At the DFT (LDA) level, Cr2MoSe4Te2 [P3m1] (at 4.5 GPa) (remark: not the ground state; doubtful) shows a volume of 19 A^3/atom.
At the r²SCAN+D3(BJ) level, C7H6N4S [P-1] (at p = 1 GPa) shows a volume of 10 A^3/atom. Measurements on C7H6N4S (P-1) at ambient pressure find a volume of 11.13 Å³/atom (100 K, diffraction).
According to DFT-r2SCAN, La2PdP2 [P6_3/mmc] (at p = 1.5 GPa) has a volume of 23 A^3/atom.
At the HSE12s level, Hf4Fe3Ir [P4/mmm] (remark: doubtful) shows a volume of 18 A^3/atom.
According to DFT-r2SCAN, Ti3Rh2In3 [P-62m] has a volume of 18 A^3/atom.
According to DFT-PBEsol, Sc2FeIr [P4/mmm] has a volume of 16 A^3/atom.
At the SevenNet-l3i5 (machine-learned potential) level, In6NP4As [P3m1] shows a volume of 25 A^3/atom.
According to DFT-PBEsol, NiSn2P3 [Cm] has a volume of 21 A^3/atom.
At the GFN1-xTB (tight binding) level, Pb5MgSe3Te3 [P3m1] (biaxially strained by -3% in the (11-20) plane) shows a volume of 26 A^3/atom.
At the DFT (LDA) level, NbAg2 [P6/mmm] shows a volume of 16 A^3/atom.
According to r²SCAN+D3(BJ), C9H5N [P-1] (biaxially strained by -1.5% in the (010) plane) has a volume of 11 A^3/atom. In the lab, unstrained C9H5N (P-1) shows a volume of 11.57 Å³/atom (173 K, diffraction).
At the DFT-PBEsol level, Ca2PdGa3 [Fmmm] shows a volume of 20 A^3/atom.
At the EAM (force field) level, Fe2Pt3Ni3 [Cm] shows a volume of 12 A^3/atom.
According to SevenNet-0 (machine-learned potential), CuMnO2 [P-1] (ε_[100] = +1%, uniaxial) has a volume of 12 A^3/atom. Measurements on unstrained CuMnO2 (C2/m) find a volume of 11.38 Å³/atom (diffraction).
According to SevenNet-l3i5 (machine-learned potential), Pt2Ni9Ge [P4/mmm] has a volume of 12 A^3/atom.
At the r²SCAN+rVV10 level, YNiAl4Si2 [R-3m] shows a volume of 18 A^3/atom.
At the AM05 level, LaPtAu2 [C2/c] (at p = 4.5 GPa) shows a volume of 20 A^3/atom.
According to DFT (LDA), Ca2NbO4 [I4/mmm] has a volume of 13 A^3/atom.
At the rev-vdW-DF2 level, ZrS2 [P63mc] shows a volume of 23 A^3/atom.
According to SevenNet-l3i5 (machine-learned potential), Ni4Sn3Sb [Pmm2] has a volume of 17 A^3/atom.
At the PET-OMat-S (machine-learned potential) level, Hf2MoGe2 [P4/mbm] shows a volume of 18 A^3/atom.
According to EAM (force field), Pd6CuAu [P2/m] has a volume of 15 A^3/atom.
According to vdW-DF2, UNI [P4/nmm] has a volume of 27 A^3/atom. Experimentally, it has a volume of 24.43 Å³/atom (diffraction).
According to r²SCAN+D3(BJ), C4H4N8 [P2_1/c] (at p = 0.5 GPa) has a volume of 10 A^3/atom. As measured, C4H4N8 (P21/c) at ambient pressure has a volume of 10.18 Å³/atom (100 K, diffraction).
At the PET-OMat-S (machine-learned potential) level, HfTa3Nb4 [I4_1/amd] shows a volume of 19 A^3/atom.
At the rev-vdW-DF2 level, N3I (iodine azide) [Cmc2_1] (at p = 4 GPa) shows a volume of 16 A^3/atom.
At the DFT-r2SCAN level, BeHgGe2P4 [Fmm2] shows a volume of 20 A^3/atom.
According to MACE-MPA-0 (machine-learned potential), Nb4ZnC2As [P-6m2] has a volume of 15 A^3/atom.
According to AM05, LaAlF6 [Fm-3m] (ε_[110] = +1%, uniaxial) has a volume of 18 A^3/atom.
According to r²SCAN-L, SrWO3 [Pm-3m] has a volume of 13 A^3/atom.
According to LAK, InSc2CSn [P4/mmm] has a volume of 20 A^3/atom.
At the DFT-HSE06 level, SrPtSb [P6_3/mmc] shows a volume of 27 A^3/atom.